Simulation summary

Q: What does r²SCAN+D3(BJ) give for a two-dimensional structure of SbAsO4 (P21/m) (1 layer)?
A: The calculated band gap is 4.28 eV.

Task: estimate the HSE06@PBE result for zinc-blende CdTe (F-43m).
Answer: calculated band gap 1.56 eV
In experiments on CdTe (F-43m), the band gap is 1.5 eV (bulk).

Q: What does r²SCAN give for RhCuAl4 (I422)?
A: The mean density of states in a window of roughly ±0.4 eV centred on E_F is 0.384 states/eV per atom.

Task: estimate the PBE result for the (11-20) surface of Cd5S3SeTe (R3m) (8.5 Å film).
Answer: conduction band minimum below the vacuum level 4.17 eV

Task: estimate the PBE result for the (010) face of GST225 (Ge2Sb2Te5) (Cm) (9.2 Å film).
Answer: work function Φ 4.68 eV
In experiments on Ge2Sb2Te5 (metastable rock salt, Fm-3m), the work function is 5.1 eV (film, (111) face, laser photoemission).

Q: What does PBE give for Sc2InAlGaN5 (Cm)?
A: The volume per atom is 11.0 Å³/atom.

Task: estimate the PBE+SOC result for the (010) surface of GaAlP2 (Pmc21) (20.2 Å film).
Answer: conduction band minimum below the vacuum level 4.08 eV

Task: estimate the LDA result for cobalt metal (Co) (Fm-3m).
Answer: net magnetization 1.69 μB/atom
In the lab, it shows a saturation moment per atom of 1.7 μB (fcc, bulk phase value).

Task: estimate the r²SCAN result for Hf4CN3 (C2/m).
Answer: closest atom–atom distance 2.247 Å

Q: What does r²SCAN give for the NiCuSb2 (10-10) surface (P-3m1) (14.0 Å film)?
A: The average distance from each atom to its closest neighbor is 2.541 Å, the extent of the slab's atomic coordinates along the surface normal is 12.56 Å and the closest atom–atom distance is 2.488 Å.

Task: estimate the revPBE result for the MgSnAs2 (11-20) surface (R3m) (8.6 Å film).
Answer: IP 4.98 eV

Task: estimate the rVV10 result for a two-dimensional structure of WMoO6 (Pm) (1 layer) (remark: doubtful).
Answer: conduction band minimum below the vacuum level 7.01 eV

Task: estimate the PBEsol result for Co2Al (P-3m1).
Answer: lattice parameter a 3.963 Å and cell length c 4.878 Å

Q: What does PW91 give for the HgZnSSe (11-20) surface (P3m1) (8.0 Å film)?
A: The calculated minimum direct band gap is 1.324 eV.

Q: What does PBE give for CoPd2Ni3 (Amm2)?
A: The lattice parameter a is 3.752 Å, the b-axis length is 3.748 Å, the cell length c is 10.66 Å, the volumetric mass density is 9.920 g/cc, the average distance from each atom to its closest neighbor is 2.507 Å and the closest atom–atom distance is 2.433 Å.

Q: What does SCAN give for a neutral W vacancy in TaWS4 (P-6m2) (24-atom cell)?
A: The mean density of states in a window of roughly ±0.4 eV centred on E_F is 0.599 states/eV per atom.

Q: What does PBE give for In2Ga2S3Se (Pm)?
A: The electron effective mass m* is 0.25 m₀.

Task: estimate the PBE+D3(BJ) result for Zn3SSe2 (Cmc21).
Answer: calculated minimum direct band gap 1.692 eV

Q: What does rev-vdW-DF2 give for a two-dimensional structure of Ni2SSe (P4mm) (2 layers)?
A: The average distance from each atom to its closest neighbor is 2.237 Å, the vertical height h between the lowest and highest atoms is 7.359 Å and the average layer-to-layer distance is 4.825 Å.

Q: What does PBE give for Ca2ZnBN3 (I4/mmm) (remark: doubtful: the cell and its end members may not have kept one structure)?
A: The mixing energy relative to Ca3BN3 and Zn3BN3 in the P4/mmm structure is 17.00 meV per atom.

Q: What does HSE06@PBE give for griceite (lithium fluoride)?
A: The calculated band gap is 11.04 eV.
Experimentally, it has a band gap of 13.7 eV (single crystal, direct).

Task: estimate the PBEsol result for the (10-10) surface of SnGe (P63mc) (3.7 Å film, hydrogen-capped).
Answer: calculated minimum direct band gap 1.299 eV

Q: What does PET-MAD-S 1.6 (machine-learned potential) give for the (100) surface of MgZnO2 (Pmn21) (9.8 Å film)?
A: The E_surf is 1.35 J m-2.

Task: estimate the SevenNet-l3i5 (machine-learned potential) result for MgGaN (P4/nmm).
Answer: stiffness matrix element C44 30.40 GPa